First-principles data

Al3B5As8 [P3m1]; r²SCAN+D3(BJ); mean atomic volume: 17 Å3/atom
Hf2IrNi [P4/mmm]; MACE-MPA-0 (machine-learned potential); G_VRH: 28.93 GPa; Young's modulus (Voigt–Reuss–Hill average): 81.87 GPa; elastic stiffness coefficient c11: 173.1 GPa; elastic stiffness coefficient c12: 146.6 GPa; elastic stiffness coefficient c13: 155.4 GPa; elastic stiffness coefficient c33: 188.8 GPa
rutile (titanium dioxide), uniaxial strain ε = +1% along [100]; PET-OMat-S (machine-learned potential); mean atomic volume: 11 Å3/atom [experimental value: unstrained TiO2 (P42/mnm): volume 10.39 Å³/atom (300 K, diffraction)]
manganese disilicide (MnSi2) [Fm-3m]; GGA-PBE; ΔH_f: -0.1 eV atom⁻¹
NbP [P-6m2]; GGA-PBE; mean atomic volume: 16 Å3/atom
MoSSe [P3m1], (0001) plane strained biaxially by +3%; HSE06@PBE; calculated band gap E_g: 0.6 eV [experimental value: MoSSe (P3m1): optical gap 1.68 eV (film, 1 layer, photoluminescence)]
L12 LaPb3 [Pm-3m], (001) plane strained biaxially by +1%; r²SCAN+SOC; mean atomic volume: 30 Å3/atom [experimental value: unstrained LaPb3 (Pm-3m): volume 29.52 Å³/atom (diffraction)]
MoNiSi4 [R-3m], 2.5 GPa; GGA-PBEsol; length of lattice vector a: 3.673 Å; lattice constant c: 21.60 Å; calculated density: 5.270 g/cm³; mean nearest-neighbour (NN) spacing: 2.324 Å
hafnium germanate (HfGeO4) [P-42_1m]; PW91; calculated lowest direct band-gap energy E_dir: 2.437 eV
Zr2Ni8AgGa [R3m], -3% biaxial strain in the (0001) plane; GGA-PBEsol; N(E) within ~0.4 eV of E_F: 0.749 states/eV per atom
Na2Hf3Cl8 [R-3m]; SevenNet-0 (machine-learned potential); mean atomic volume: 23 Å3/atom
ReO3-type iron(III) fluoride [Pm-3m], (001) in-plane biaxial strain of +1.6%, no out-of-plane cell relaxation; r²SCAN; highest spin moment of any atom: 4.353 Bohr magnetons; strain energy: 5.765 meV atom⁻¹; ⟨σ_∥⟩ (tension positive): 4.492 GPa [experimental value: unstrained FeF3 (pyrochlore, Fd-3m): ordered moment 3.32 μB (for Fe, neutron diffraction)]
ZrIn3N4 [Pm-3m]; LDA; bulk modulus: 184 GPa
BiSb3S6, sheet, +1% uniaxial strain in its plane, at right angles to a shortest lattice vector; PBE0@PBE; calculated lowest direct band-gap energy E_dir: 2.974 eV
2H-aluminum nitride, (0001) plane strained biaxially by -0.75%; MEAM (force field); strain energy: 1.324 meV atom⁻¹; ⟨σ_∥⟩ (tension positive): -2.758 GPa
Fe3Pt2Ni3 [P4mm]; MACE-MPA-0 (machine-learned potential); bulk modulus: 197 GPa
Ru11Rh [Amm2], (010) plane strained biaxially by +2.4%; r²SCAN; length of lattice vector a: 8.737 Å; length of lattice vector b: 2.666 Å; lattice constant c: 14.40 Å; calculated density: 12.03 g/cm³; mean nearest-neighbour (NN) spacing: 2.664 Å; min. Rh–1NN distance: 2.666 Å
Cu2CdSiTe4 [I-42m]; GGA-PBE (remark: doubtful: the gap is so narrow that the bands may be inverted); conduction-band effective mass: 0.04 m_e
lead diselenite (PbSe2O5) [P2_1/c]; r²SCAN+rVV10; orientationally averaged effective hole mass (harmonic average): 1.520 m_e
B2 CoFe [Pm-3m]; LDA; N(E) within ~0.2 eV of E_F: 0.849 states/eV per atom; average Fermi velocity: 3.388 10⁵ m/s; spin polarization P close to the Fermi level: -62.11 %; highest spin moment of any atom: 2.626 Bohr magnetons [experimental value: ordered moment 2.9 μB (for Fe, ordered alloy, neutron diffraction and magnetometer)]
GeSi2C2Sn [Cm], uniaxial strain ε = +1% along [010]; r²SCAN; calculated band gap E_g: 0.0 eV
Co3Pd [R-3m]; EAM (force field); lowest zone-center optical phonon frequency (negative if imaginary): 77.21 1/cm
gallium antimonide (GaSb) [I-4m2]; PW91; calculated band gap E_g: 0.0 eV [experimental value: GaSb (zincblende, F-43m): band gap 0.7 eV (300 K)]
beta-tridymite silica [P6_3/mmc], (11-20) plane strained biaxially by -1%; PBE+D4 (remark: doubtful); orientationally averaged effective hole mass (harmonic average): 1.512 m_e
Al3B5N8 [C2]; rev-vdW-DF2; conduction-band effective mass: 1.00 m_e
AlInGa2O6 [P-3m1]; GGA-PBEsol (remark: without LO-TO splitting); highest-frequency Γ mode without LO–TO splitting: 676 1/cm
Mg2CdZnO4 [P4/mmm], uniaxial strain ε = +1% along [110]; PET-OMat-S (machine-learned potential); mean atomic volume: 11 Å3/atom
VNbO4 [Cm]; AM05; N(E) within ~0.4 eV of E_F: 0.329 states/eV per atom; spin polarization P close to the Fermi level: 51.49 %; highest spin moment of any atom: 1.617 Bohr magnetons
cubic Laves phase Au2Pb, (001) plane strained biaxially by -0.8%; EAM (force field); lowest zone-center optical phonon frequency (negative if imaginary): 45.15 1/cm
Ba2Pd4PAs3 [P4mm], (110) plane strained biaxially by -1%; GGA-PBE; length of lattice vector a: 4.376 Å; lattice constant c: 11.58 Å; calculated density: 7.163 g/cm³; mean nearest-neighbour (NN) spacing: 2.702 Å; min. P–1NN distance: 2.452 Å; longest P bond length in the first coordination shell: 2.531 Å
GaIn2BP4 [Pm]; GGA-PBE; min. Ga–1NN distance: 2.353 Å; longest Ga bond length in the first coordination shell: 2.569 Å
beta-In2Se3 [R-3m]; r²SCAN+D3(BJ); mean atomic volume: 25 Å3/atom [experimental value: volume 27.85 Å³/atom (diffraction)]